Simulation summary

CdMgSSe (Pmm2) (-3% biaxial strain in (001), no Poisson relaxation) was studied in PBEsol (remark: without LO-TO splitting), where its highest Γ-point phonon frequency equals 370 cm⁻¹.
AgCu₆In₅ (P3m1) was studied in MACE-MPA-0 (machine-learned potential) (remark: without LO-TO splitting), where its highest Γ-point phonon frequency equals 203 cm⁻¹.
AlO₃Sc (R32) was studied in LDA (remark: without LO-TO splitting), where its highest Γ-point phonon frequency equals 692 cm⁻¹.
AgIn (P-6m2) (+0.75% [11-20] uniaxial strain) was studied in RPBE (remark: without LO-TO splitting), where its highest Γ-point phonon frequency equals 138 cm⁻¹.
C₂PbSn (P3m1) was studied in PET-MAD-S 1.6 (machine-learned potential) (remark: without LO-TO splitting), where its highest Γ-point phonon frequency equals 621 cm⁻¹.
CaH12O6Br2 (P321) (+1% uniaxial strain along [0001], other dimensions held) was studied in PBEsol (remark: without LO-TO splitting), where its highest Γ-point phonon frequency equals 3514 cm⁻¹.
Within PBEsol, LiNO₂ (Imm2) (remark: without LO-TO splitting) is found to have a highest Γ-point phonon frequency of 1359 cm⁻¹.
2H-CSi (P6₃mc) (+1% (11-20) biaxial strain) was studied in GFN1-xTB (tight binding) (remark: without LO-TO splitting), where its highest Γ-point phonon frequency equals 689 cm⁻¹. Measurements on unstrained CSi (3-layer polytype, F-43m) find a highest zone-centre phonon of 795 cm⁻¹ (Raman).